According to vdW-DF-cx, germanium(IV) sulfide (P-3c1) has a ΔHf of -0.27 eV atom⁻¹. In experiments on GeS2 (P21/c), the formation enthalpy is -125 kJ/mol, or -0.431 eV per atom (at 298 K, by fluorine bomb calorimetry).

At the r²SCAN+rVV10 level, Ba2Zn2As2O (P-4m2) shows an elastic shear modulus of 30 GPa and a Young modulus of 76 GPa.

According to r²SCAN+rVV10, PtAuSn2 (P-3m1) has a mass density of 12.34 g cm⁻³, an energy above the lowest-energy combination of other phases of 10 meV atom⁻¹, an E_coh of 4.58 eV atom⁻¹ and a density of states at the Fermi energy of 0.44 per eV per atom.

According to r²SCAN, PbZrO4 (Pc) has a ΔHf of -2.32 eV atom⁻¹.

According to HSE, MoGaAl (I4_1md) has a net magnetic moment μ of 0.00 Bohr magnetons per atom.

According to r²SCAN+U, ordered Ba0.5Sr0.5Ni2V2O8 (I-4c2) has a max. atomic moment of 1.68 μ_B, a magnetic polarization J of 0.00 T and an energy change from FM to the most stable non-FM ordering of -14 meV per magnetic atom.

According to HSE, ordered Mg0.5Zn0.5S (Pna2_1) has a calculated minimum direct band gap of 4.03 eV.

According to r²SCAN+U+rVV10, nickel dinitrate (P-1) has an elastic shear modulus of 11 GPa and a Young modulus of 30 GPa.

At the r²SCAN level, Ni2CuGa (P-3m1) shows an elastic shear modulus of 80 GPa and a Young modulus of 209 GPa.

According to HSE, HgHfO3 (P-1) has a calculated minimum direct band gap of 4.40 eV, a mass density of 9.32 g cm⁻³ and an energy above the lowest-energy combination of other phases of 25 meV atom⁻¹.

According to r²SCAN, BaGeC2 (Cmcm) has a mass density of 4.66 g cm⁻³, an energy above the lowest-energy combination of other phases of -26 meV atom⁻¹, an E_coh of 5.68 eV atom⁻¹ and a density of states at the Fermi energy of 0.27 per eV per atom.

At the r²SCAN+rVV10 level, the (221) face of Cu2PtGa (P4/mmm) shows an electron work function of 4.82 eV.

According to r²SCAN+rVV10, PbHf2O6 (P4_2/mnm) has an atomic volume of 13.0 Å³/atom.

At the r²SCAN, against HSE06's band edges level, a ruthenium interstitial defect in zinc metaphosphate (C2/c) shows a donor CTL below the CB minimum of 3.47 eV and an ionisation energy of the defect's deepest level with respect to the closer band edge of 3.39 eV.

According to r²SCAN, the (100) face of SnV2O7 (Pa-3) has a γ_surf of 0.58 J m⁻².

According to HSE, Sr2BeS3 (Pnma) has a calculated minimum direct band gap of 3.29 eV, a calculated energy gap including spin-orbit interaction of 3.26 eV, a mass density of 3.50 g cm⁻³ and an energy above the lowest-energy combination of other phases of 80 meV atom⁻¹.

According to r²SCAN, CaSnAs2 (Fdd2) (spin polarisation off) has a mass density of 4.67 g cm⁻³ and an E_coh of 3.42 eV atom⁻¹.

At the r²SCAN+rVV10 level, zirconium mononitride (P6_3/mmc) shows a mass density of 7.28 g cm⁻³, an E_coh of 7.42 eV atom⁻¹ and a density of states at the Fermi energy of 0.102 per eV per atom. As measured, ZrN (NaCl type, Fm-3m) has a cohesive energy of 7.52 eV per atom. As measured, ZrN (fcc, Fm-3m) has a density of 7.35 g/cm³.

According to r²SCAN, the (110) surface of Al2S3 (Cc) (remark: may be polar) has a γ_surf of 0.55 J m⁻².

According to r²SCAN+rVV10, LiAl5Sb4Te2 (C2) has an energy above the lowest-energy combination of other phases of 38 meV atom⁻¹.

At the HSE level, Pb4B6O13 (I-43m) shows a net magnetic moment μ of 0.00 Bohr magnetons per atom.

According to the study of adsorption in the RPA (on RPBE's orbitals and structures), the (11-20) surface of TiRhZn (P-3m1) has a ΔE_RPA(top − best non-top site) for CO of 0.52 eV.

According to r²SCANh, Ba31CaTi7SiN32 (P1) has a ΔHf of -1.00 eV atom⁻¹.

At the r²SCAN+U level, Ba2NiNbO6 (Fm-3m) shows a mass loss as O2 in the first decomposition step of 1.5 %.

At the r²SCAN level, lithium zinc vanadate (R3) shows a mass density of 3.43 g cm⁻³, an energy above the lowest-energy combination of other phases of -20 meV atom⁻¹ and an E_coh of 5.05 eV atom⁻¹. In experiments on LiZnVO4 (spinel, Fd-3m), the density is 4.34 g/cm³ (high-pressure spinel form, X-ray density).

At the r²SCAN level, Cs2B3C13 (Pmm2) shows a ΔHf of -0.12 eV atom⁻¹.

At the r²SCAN level, the (101) surface of LaFe9Si4 (I4/mcm) shows a γ_surf of 2.00 J m⁻².

At the r²SCAN level, Hf9N8Te8 (Pm) shows an atomic volume of 23.3 Å³/atom.

According to HSE, Cu2Th3S7 (P6_3) has a calculated band-gap energy of 1.82 eV.

According to r²SCAN+rVV10, the (104) surface of CdInF3 (P4/nmm) has a γ_surf of 0.42 J m⁻².

According to r²SCAN, a neutral Al vacancy in Sc6Al4B9 (P-3m1) (Al-rich) has a formation enthalpy of 0.49 eV.

According to r²SCAN, CaN9 (I422) has an atomic volume of 19.4 Å³/atom.